When FeCo₂Ga in Fm3̄m, #225 is calculated with TPSS, the average volume per atom is 11.3 Å3/atom. Experimentally, it has a volume of 11.80 Å³/atom (diffraction).

We ran GGA-PBEsol on TiCu2Sb in P4/mmm and found that its softest optical mode frequency at q = 0 (negative if unstable) is 98.76 cm^-1, its phonon-induced electrical resistivity parallel to the basal plane at 300 K is 14.52 μΩ-cm, its c-axis electron-phonon resistivity at 300 K is 24.25 μΩ-cm, its electron-phonon coupling parameter is 0.234 and its electronic MFP λe (T = 300 K) is 8.611 nm.

We ran HSE on Li4AgCl5 in R3m (+2% uniaxial strain along [1-100]) and found that its computed smallest direct gap is 4.213 eV.

When MgCdZnTe₃ in Cm, #8 is calculated with HSE, the computed smallest direct gap is 2.209 eV and the directional harmonic mean hole mass ⟨1/mh*⟩⁻¹ is 0.296 mₑ.

We ran EAM (force field) on Pd3Au in I4/mmm (-2.25% biaxial strain in the (100) plane) and found that its E_strained − E_unstrained is 6.730 meV per atom and its average in-plane normal stress (+ tensile, − compressive) is -3.337 GPa.

We ran r²SCAN on HgCd₄SeTe₄ in R3m, #160 (under biaxial strain of +1.5% in the (0001) plane) and found that its a-axis lattice constant is 4.652 Å, its lattice parameter c is 55.34 Å, its crystal density is 5.955 g/cm^3, its average distance from each atom to its closest neighbor is 2.799 Å, its shortest Te–neighbor distance in the first coordination shell is 2.839 Å and its maximum distance from Te to its first-shell neighbors is 2.846 Å.

We ran PET-OMat-S (machine-learned potential) on AgInGeTeS₃ in P1, #1 and found that its modulus of rigidity (Hill average) is 12.96 GPa, its Young's modulus (Voigt–Reuss–Hill average) is 33.69 GPa, its highest Gamma-point phonon wavenumber of the calculated cell is 353.5 cm^-1, its formation energy referenced to the I4̄ phases of AgInGeS₄ and AgInGeTe₄ is 12.08 meV per atom, its Poisson's ratio (Hill) is 0.300 and its longitudinal wave velocity of the polycrystalline aggregate is 3.209 km s⁻¹.

When RbCdYBr₆ in P312, #149 is calculated with PET-OMAD-S (machine-learned potential), the formation energy per atom is -1.66 eV atom⁻¹.